Calculated properties

* RbMnVCl6 in P312: PBEsol V/N 28 A^3/atom
* rhombohedral Zn$_{5}$Se$_{3}$Te$_{2}$ in R3m, rhombohedral, (11$\bar{2}$0) face, film 4.1 angstroms in thickness: PBEsol valence band maximum below the vacuum level 5.6 eV
* tetragonal Cu$_{4}$HfY in P4/mmm, tetragonal: r2SCAN+SOC (remark: doubtful: it includes the strain energy of another functional's geometry) ΔE$_{f}$ -0.1 eV/atom
* monoclinic CuAuPd$_{3}$ in C2/c, monoclinic: SevenNet-0 (machine-learned potential) (remark: without LO-TO splitting) highest optical phonon frequency at Γ 179 cm⁻¹
* tetragonal ZnPd$_{4}$Ba$_{2}$As$_{3}$ in P$\bar{4}$m2, tetragonal: LDA mean density of states in a window of roughly ±0.4 eV centred on E$_{F}$ 0.499 states/eV per atom
* monoclinic Ag$_{4}$Pt$_{4}$Sc$_{3}$Y in Cm, monoclinic: PBEsol mean density of states in a window of roughly ±0.4 eV centred on E$_{F}$ 0.504 states/eV per atom, formation energy referenced to the Cmcm phases of YPtAg and ScPtAg 11.58 meV/atom
* B20 RuGe in P2$_{1}$3, cubic, Cl substitutional on Ge, dopant: Cl, 25%: WC (remark: doubtful: a missing or small moment may come from starting with too little spin, or none) total magnetic moment per cell 0.001 μB, largest local magnetic moment (spin contribution) 0.000 μB
* tetragonal Bi$_{2}$InCu$_{2}$Se$_{2}$O$_{4}$ in I4/mmm, tetragonal, Fe substitutional on Bi, 1 out of 8: r2SCAN (remark: doubtful: it includes the strain energy of another functional's geometry) substitution energy E$_{sub}$ 0.3 eV
* tetragonal K$_{2}$RbTeH in P4/mmm, tetragonal: r2SCAN ΔE$_{f}$ -0.9 eV/atom
* cubic InAgIrMg in F$\bar{4}$3m, cubic: PET-OMAD-S (machine-learned potential) ΔE$_{f}$ -0.2 eV/atom
* tetragonal Cr$_{2}$La$_{3}$N$_{6}$ in I4/mmm, tetragonal: r2SCAN (remark: doubtful) largest local magnetic moment (spin contribution) 1.335 μB
* tetragonal Pt$_{2}$SSe in P$\bar{4}$m2, tetragonal, neutral S vacancy, supercell size: 32 atoms: r2SCAN average outward displacement of the defect's nearest neighbors -0.091 Å, maximum host-atom displacement Δr$_{max}$ 0.096 Å
* cubic Ni$_{4}$PtHf in F$\bar{4}$3m, cubic: PBEsol+SOC mean density of states in a window of roughly ±0.4 eV centred on E$_{F}$ 1.133 states/eV per atom
* monoclinic Ta$_{4}$CN in C2/m, monoclinic: r2SCAN mean density of states in a window of roughly ±0.4 eV centred on E$_{F}$ 0.361 states/eV per atom
* rhombohedral Pb$_{2}$FeLiO$_{6}$ in R3, rhombohedral: LDA mean density of states in a window of roughly ±0.4 eV centred on E$_{F}$ 0.323 states/eV per atom, spin polarization ratio near the Fermi energy -66.31 %, largest local magnetic moment (spin contribution) 1.340 μB
* trigonal AlAgS$_{2}$ in P3m1, trigonal, Sn substitutional on Ag, 1 out of 9: HSE06 calculated max. energy gap near E$_{F}$ 1.553 eV, calculated ε(lowest unoccupied) − ε(highest occupied) 0.000 eV [experiment: undoped AlAgS2 (I-42d): band gap 3.13 eV (single crystal, room-temperature gap)]
* orthorhombic PdRb$_{2}$F$_{3}$Br in Amm2, orthorhombic, (110) face, film 3.6 angstroms in thickness: HSE06 (remark: doubtful: the cells may differ in a second way, such as a distortion that only some of them made, so their differences needn't come from the stated change) surface energy γ 0.1 J/m²
* Y4Ru3Ni in I4/mmm, (100) surface, 11.9 Å film: HSE06 mean density of states in a window of roughly ±0.2 eV centred on E$_{F}$ 0.478 states/eV per atom
* hexagonal InNbTaC in P$\bar{6}$m2, hexagonal, (11$\bar{2}$0) face, film 7.9 angstroms in thickness: HSE06 work function Φ 3.7 eV
* orthorhombic GaIr$_{8}$Nb$_{2}$Y$_{4}$Si$_{5}$ in Cmm2, orthorhombic, large pair separation: r2SCAN+D3(BJ)-ATM mean density of states in a window of roughly ±0.4 eV centred on E$_{F}$ 0.540 states/eV per atom
* Ru2B3 in P63/mmc, Ge substituting for Ru, 1 in 16: PBEsol substitution energy E$_{sub}$ 4.9 eV
* orthorhombic MgRa$_{2}$Sb$_{2}$ in Ibam, orthorhombic, Cs substitutional on Ra, 1 out of 12: HSE06 calculated max. energy gap near E$_{F}$ 1.349 eV, calculated ε(lowest unoccupied) − ε(highest occupied) 0.000 eV
* tetragonal Ir$_{6}$FeW in P4/mmm, tetragonal: PBEsol mean density of states in a window of roughly ±0.4 eV centred on E$_{F}$ 0.719 states/eV per atom, largest local magnetic moment (spin contribution) 2.924 μB
* orthorhombic Al$_{7}$P$_{2}$As$_{5}$ in Imm2, orthorhombic, neutral P on the As site (site 1 of 3), 28-atom supercell, elemental reference states: r2SCAN E$_{form}$ -0.2 eV